DFT results

Formula  Symmetry  Case  Method  Remark  Top optical phonon [cm-1]  measured
CaRu2Al3  P4/mmm  -  SevenNet-0 (machine-learned potential)  without LO-TO splitting  357  -
ordered In0.5Ga0.5P0.5Sb0.5  R3m  -  r2SCAN  without LO-TO splitting  344  -
TiNb2WN4  Pmm2  -  PET-OMAD-S (machine-learned potential)  without LO-TO splitting  672  -
BaIrGe  P4/nmm  biaxially strained by +3% in the (001) plane  SevenNet-0 (machine-learned potential)  doubtful: it relaxed to a cell whose proportions differ from the given one's by over 8%; without LO-TO splitting  225  -
Sr2AgAuO4  C2/m  biaxially strained by +1% in the (100) plane  PBEsol  without LO-TO splitting  553  -
InAl2BN4  P-42m  under uniaxial strain of +2.4% in the [001] direction  PBEsol  without LO-TO splitting  729  -
In4HgSeTe2  P2/m  at 2 GPa  PBEsol  without LO-TO splitting  137  -
Rb4BeP2  R-3m  -  PET-MAD-S 1.6 (machine-learned potential)  without LO-TO splitting  850  -
BaGa  R-3m  +3% uniaxial strain along [11-20], other dimensions held  PBEsol  without LO-TO splitting  210  -
CaPtCu4  P-6m2  -  PET-OMAD-S (machine-learned potential)  without LO-TO splitting  262  -
Ba2O  P4/nmm  -  PET-MAD-S 1.6 (machine-learned potential)  without LO-TO splitting  342  -
Zn4OTe3  P-43m  biaxially strained by +3% in the (001) plane  HSE06  without LO-TO splitting  319  -
FeNi7  Fm-3m  -  HSE06  doubtful: the cell isn't fully relaxed; without LO-TO splitting  306  -
Nb4Co3Ir  I4/mmm  -4.5% strain along [110], no Poisson relaxation  PET-MAD-S 1.6 (machine-learned potential)  without LO-TO splitting  309  -
YInSc2Ga2N6  Cm  -  PET-OMat-S (machine-learned potential)  without LO-TO splitting  686  -
Ni2Al  Cmc21  at 5 GPa  MACE-MPA-0 (machine-learned potential)  without LO-TO splitting  367  -
VRuCoSi3  R3m  +2% equibiaxial strain in (0001), other strain components zero  r2SCAN  without LO-TO splitting  349  -
Mg2AgAlTe4  I-42m  -  PET-OMAD-S (machine-learned potential)  without LO-TO splitting  302  -
ordered HgSe0.8Te0.2  R3m  under uniaxial strain of +1.2% in the [0001] direction  Stillinger-Weber (force field)  without LO-TO splitting  212  -
Ca2TeCl2  P-3m1  -  WC  without LO-TO splitting  225  -
NaInGeO4  I-4  -  MACE-MPA-0 (machine-learned potential)  without LO-TO splitting  738  -
Al3P2Sb  I-4m2  under uniaxial strain of +2% in the [001] direction  PBEsol  without LO-TO splitting  412  -
scheelite-type lutetium orthovanadate  I41/a  under an applied pressure of 10 GPa  HSE12s  without LO-TO splitting  931  LuVO4 (I41/a) at ambient pressure: highest zone-centre phonon = 830 cm⁻¹ (Raman)
MgLaAl2  P4/mmm  -  optB88-vdW  without LO-TO splitting  225  -